Task: estimate the DFT-r2SCAN result for CuRbBr3(010) (space group Pbcn, No. 60) (6.1 Å film) (remark: not the ground state).
Answer: largest atomic spin magnetic moment 0.505 Bohr magnetons

Experimentally, Mn3O4 (I41/amd) has an ordered moment of 4.2 μB (give or take 0.1, for Mn²⁺ on the tetrahedral site, the largest, at 10 K, by neutron diffraction, on a powder of the natural mineral).
Q: What does PBE+U give for tetragonal spinel Mn3O4?
A: The largest atomic spin magnetic moment is 4.481 Bohr magnetons.